DFT results

Ti3Ni2Si4 [C2/m]
functional: r2SCAN+rVV10
formation energy from the elements: -0.73 eV/atom

MnGa2O4 [Fd-3m]
functional: DFT-r2SCAN
remark: not the ground state
formation energy from the elements: -2.11 eV/atom

ScSbSe3 [R3m], sheet, 1 layer
functional: DFT (LDA)
formation energy from the elements: -0.93 eV/atom

Sc6AlN7 [C2/m]
functional: DFT (LDA)
remark: doubtful: it includes the strain energy of another functional's geometry
formation energy from the elements: -2.15 eV/atom

ScAuAgGa [F-43m]
functional: DFT-r2SCAN
formation energy from the elements: -0.49 eV/atom

Sr2Ag3In6 [P-62m]
functional: AM05
remark: doubtful: it includes the strain energy of another functional's geometry
formation energy from the elements: -0.28 eV/atom

RhCo3 [P4/mmm]
functional: DFT-r2SCAN
remark: doubtful: it includes the strain energy of another functional's geometry
formation energy from the elements: 0.02 eV/atom

ordered RuGe0.5Si0.5 [P2_1]
functional: DFT-r2SCAN
formation energy from the elements: -0.45 eV/atom

Pd2Co3NiSn8 [P1]
functional: DFT-HSE06
formation energy from the elements: -0.13 eV/atom

LaIrAl [P-62m]
functional: DFT-PBEsol
formation energy from the elements: -0.78 eV/atom

D1a TiCu4
functional: PET-OMAD-S (machine-learned potential)
formation energy from the elements: -0.09 eV/atom
experiment: TiCu4 (Pnma): formation enthalpy = -27.65 kJ/mol (calorimetry)

Rb3TcO4 [I-42m]
functional: MACE-MPA-0 (machine-learned potential)
formation energy from the elements: -1.64 eV/atom

CaMg5Pt6 [Cmmm]
functional: DFT-PBEsol
formation energy from the elements: -0.78 eV/atom

In3PAsSb [Pm]
functional: r2SCAN+D4
remark: doubtful: it includes the strain energy of another functional's geometry
formation energy from the elements: -0.29 eV/atom

CaCu2Si [R-3m]
functional: DFT (LDA)
remark: doubtful: it includes the strain energy of another functional's geometry
formation energy from the elements: -0.33 eV/atom

Ti3Br2Cl4 [P1]
functional: r2SCAN+D3(BJ)
formation energy from the elements: -1.70 eV/atom